Simulation summary

Formula & Space group & System & Functional & Remark & Calculated smallest direct gap [eV] & lab value \\
\hline
CaAl2ZrO6 & R32 & - & PBE & - & 3.687 & - \\
NaZnF3 & Pnma & - & PBE0@PBE & - & 7.247 & - \\
TiAl2BaO6 & R32 & - & HSE06 & - & 2.861 & - \\
SnGe3Se3Te & Pm & - & GW (G0W0@PBE) & - & 0.772 & - \\
Sn2Ti2SSe7 & P3m1 & - & HSEsol & doubtful: the step to a band edge, which was taken from another method's bands, may not hold here & 0.717 & - \\
In2TeS & Fmmm & +1.6% uniaxial strain along [001] & LDA & doubtful: the gap is so narrow that the bands may be crossed or inverted & 0.039 & - \\
Si7Ge & P-43m & - & HSE06@PBE & - & 0.947 & - \\
MoWS3Te & P3m1 & - & GW (G0W0@PBE) & - & 1.671 & - \\
anatase TiO2 & I41/amd & -2% uniaxial strain along [001] & GW (G0W0@PBE) & - & 3.985 & unstrained TiO2 (anatase, I41/amd): smallest direct gap = 3.5 eV \\
Al2GaN3 & P3m1 & -3% biaxial strain in the (0001) plane, other dimensions held & PBE0@PBE & - & 5.031 & Al2GaN3 (alloy, P63mc): band gap = 4.87 eV (film, optical transmittance and reflectance) \\
ZnSe & P6_422 & - & HSE06@PBE & - & 1.361 & ZnSe (F-43m): band gap = 2.7 eV (p-type) \\
TiZrBa2O6 & Fm-3m & +4.5% biaxial strain in the (001) plane & RPBE & - & 2.073 & - \\
defect chalcopyrite CdGa2S4 & I-4 & +3% uniaxial strain along [100] & MS2 & - & 2.568 & unstrained CdGa2S4 (thiogallate, I-4): smallest direct gap = 3.25 eV (300 K, forbidden transition, optical) \\
SnGe3O8 & C2 & - & PBE & - & 2.580 & - \\
Na6SiWO8 & P2 & - & r²SCAN & - & 3.433 & - \\
Zr2SrBaO6 & Cmcm & +1.6% biaxial strain in the (001) plane & HSE06@PBE & - & 5.239 & - \\